| Formula | Space group | Method | Incompressibility [GPa] | experiment |
|---|---|---|---|---|
| CoNi8 | I4/mmm | r2SCAN meta-GGA | 223 | - |
| rhombohedral K₃SbTe₃Se | #160 | r2SCAN+rVV10 | 15 | - |
| tetragonal MnTlCs₂Br₃Cl₃ | #139 | r2SCAN+rVV10 | 26 | - |
| tetragonal Al₅Mn₃ | #139 | r2SCAN meta-GGA | 99 | - |
| B2As | Fddd | r2SCAN+rVV10 | 66 | - |
| tetragonal Be₄As₂Te | #137 | r2SCAN meta-GGA | 74 | - |
| orthorhombic Ba₂Sr₃B₃O₉Cl | #20 | r2SCAN meta-GGA | 72 | - |
| orthorhombic Os₈ReMo | #38 | r2SCAN meta-GGA | 407 | - |
| HfMoMn4 | F-43m | r2SCAN meta-GGA | 110 | - |
| rhombohedral CrB₂ | #166 | r2SCAN meta-GGA | 280 | CrB2 (P6/mmm): bulk modulus 230 GPa (powder, high-pressure X-ray diffraction) |
| cubic Ni₂₄Mn₃Ge₄Sb | #221 | r2SCAN meta-GGA | 195 | - |
| B33 NiTi | - | r2SCAN meta-GGA | 168 | NiTi (phase not stated): bulk modulus 140 GPa |
| ThCoC | P42/mmc | r2SCAN meta-GGA | 138 | - |
| tetragonal CuNi₄Co₃ | #123 | r2SCAN meta-GGA | 214 | - |
| orthorhombic PdCuO₂ | #53 | r2SCAN+U+rVV10 | 179 | - |
| Hf2MnIn | P4/mmm | r2SCAN meta-GGA | 130 | - |
| orthorhombic Al₆Ca₅O₁₄ | #36 | r2SCAN meta-GGA | 112 | - |
| hexagonal Al₅Mn | #189 | r2SCAN meta-GGA | 78 | - |
| trigonal Cu₃Co₃H₂ | #164 | r2SCAN meta-GGA | 171 | - |
| rhombohedral TiHfScMgO₆ | #146 | r2SCAN meta-GGA | 179 | - |
| MnFeIn2O6 | Pc | r2SCAN meta-GGA | 169 | - |
| MoReOs6 | P-6m2 | r2SCAN meta-GGA | 405 | - |
| CuBe4Zn3P5 | Imm2 | r2SCAN meta-GGA | 90 | - |
| 3C-SiC | F-43m | r2SCAN meta-GGA | 227 | bulk modulus 225 GPa (β (3C), 298 K, from elastic constants) |